Computed values

With PBEsol, we obtain for SrFe2Se6 (space group #162) (at 1.5 GPa) (remark: doubtful: the cells may differ in a second way, such as a distortion that only some of them made, so their differences needn't come from the stated change) a lattice parameter a of 6.647 angstrom, a c-axis lattice parameter of 4.951 angstrom, a theoretical density of 5.901 g/cm3, a mean nearest-neighbour (NN) spacing of 2.446 angstrom, a shortest Fe–neighbor distance in the first coordination shell of 2.381 angstrom and a d_max from Fe to its first coordination shell of 2.381 angstrom.
With r²SCAN+D3(BJ), we obtain for Ta3ReS6Se2 (space group Imm2) (+1.5% biaxial strain in the (010) plane) a lattice parameter a of 3.343 angstrom, a unit-cell edge length b of 24.80 angstrom, a c-axis lattice parameter of 5.786 angstrom, a theoretical density of 7.475 g/cm3, a mean nearest-neighbour (NN) spacing of 2.463 angstrom and a shortest Ta–neighbor distance in the first coordination shell of 2.454 angstrom.
Calculations on K2SeCl2Br4 (space group #87) with HSE06 yield a lattice parameter a of 7.355 angstrom, a c-axis lattice parameter of 10.52 angstrom, a theoretical density of 3.197 g/cm3 and a mean nearest-neighbour (NN) spacing of 2.707 angstrom.
Calculations on Co5Al4Si (space group #123) with PBEsol yield a lattice parameter a of 2.804 angstrom, a c-axis lattice parameter of 14.11 angstrom, a theoretical density of 6.450 g/cm3 and a mean nearest-neighbour (NN) spacing of 2.414 angstrom.
Calculations on Ga7P2As3Sb2 (space group Cm) with r2SCAN yield a lattice parameter a of 29.00 angstrom, a unit-cell edge length b of 4.060 angstrom, a c-axis lattice parameter of 5.727 angstrom, a theoretical density of 5.116 g/cm3, a mean nearest-neighbour (NN) spacing of 2.442 angstrom and a conventional-cell β of 101.4 degrees.
Calculations on NdS3 (space group #63) (at 1 GPa) with rev-vdW-DF2 yield a lattice parameter a of 3.737 angstrom, a unit-cell edge length b of 22.98 angstrom, a c-axis lattice parameter of 3.737 angstrom, a theoretical density of 4.976 g/cm3, a mean nearest-neighbour (NN) spacing of 2.706 angstrom and a shortest Nd–neighbor distance in the first coordination shell of 2.769 angstrom.
Calculations on NaSbO3 (space group #63) with r2SCAN yield a lattice parameter a of 7.632 angstrom, a unit-cell edge length b of 7.718 angstrom, a c-axis lattice parameter of 7.744 angstrom, a theoretical density of 5.614 g/cm3, a mean nearest-neighbour (NN) spacing of 2.053 angstrom and a shortest Sb–neighbor distance in the first coordination shell of 1.975 angstrom. Experiment gives NaSbO3 (brizziite, R-3) a density of 4.95 g/cm³ (calculated from X-ray cell).
Calculations on Mn2O3 (space group R-3) with r2SCAN yield a lattice parameter a of 10.37 angstrom, a c-axis lattice parameter of 25.47 angstrom, a theoretical density of 5.304 g/cm3, a mean nearest-neighbour (NN) spacing of 1.952 angstrom, a shortest Mn–neighbor distance in the first coordination shell of 1.909 angstrom and a d_max from Mn to its first coordination shell of 2.680 angstrom. In experiments on it, a = 10.304, c = 25.769 Å (diffraction). In experiments on Mn2O3 (α, Ia-3), the density is 4.89 g/cm³ (298 K).
Calculations on MnIr3O8 (space group #166) (-1% [11-20] uniaxial strain) with rev-vdW-DF2 yield a lattice parameter a of 6.169 angstrom, a c-axis lattice parameter of 12.87 angstrom, a theoretical density of 8.983 g/cm3, a mean nearest-neighbour (NN) spacing of 1.976 angstrom, a shortest Ir–neighbor distance in the first coordination shell of 2.004 angstrom and a d_max from Ir to its first coordination shell of 2.028 angstrom.
With r2SCAN, we obtain for Ti2WAl2 (space group #12) a lattice parameter a of 12.90 angstrom, a unit-cell edge length b of 4.474 angstrom, a c-axis lattice parameter of 2.815 angstrom, a theoretical density of 6.953 g/cm3, a mean nearest-neighbour (NN) spacing of 2.644 angstrom and a conventional-cell β of 101.4 degrees.
With PBEsol, we obtain for In5AlP2As4 (space group #99) (-1% [110] uniaxial strain) a lattice parameter a of 3.898 angstrom, a c-axis lattice parameter of 16.69 angstrom, a theoretical density of 6.305 g/cm3, a mean nearest-neighbour (NN) spacing of 2.680 angstrom, a shortest Al–neighbor distance in the first coordination shell of 2.547 angstrom and a d_max from Al to its first coordination shell of 2.773 angstrom.
With r2SCAN, we obtain for Cu2NbVO6 (space group #146) (-1.5% [0001] uniaxial strain) a lattice parameter a of 5.107 angstrom, a c-axis lattice parameter of 13.94 angstrom, a theoretical density of 5.807 g/cm3, a mean nearest-neighbour (NN) spacing of 1.890 angstrom, a shortest Cu–neighbor distance in the first coordination shell of 2.040 angstrom and a d_max from Cu to its first coordination shell of 2.279 angstrom.